Calculated properties

* CdYCsSe3 [Cmcm]: r2SCAN+rVV10 formation energy -1.61 eV per atom
* CsCl-type TlCl: optB88-vdW formation energy -1.19 eV per atom [measured: formation enthalpy -203.7 kJ/mol (cubic)]
* TlAsSe2 [P21/c]: revTPSS formation energy -0.24 eV per atom
* CsCl-type CsI: HSE06 formation energy -1.68 eV per atom [measured: formation enthalpy -337 kJ/mol (298 K)]
* D024 HfPd3 [P63/mmc]: r2SCAN+D4 formation energy -0.88 eV per atom [measured: formation enthalpy -354 kJ/mol (powder, direct synthesis calorimetry)]
* PdI2O6 [Pbca]: r2SCAN formation energy -0.33 eV per atom
* CuHg(SeO3)2 [P21/c]: PBE+D3 formation energy -0.66 eV per atom
* Ti3Nd2BaO10 [P21/m]: PBE+D3 formation energy -3.29 eV per atom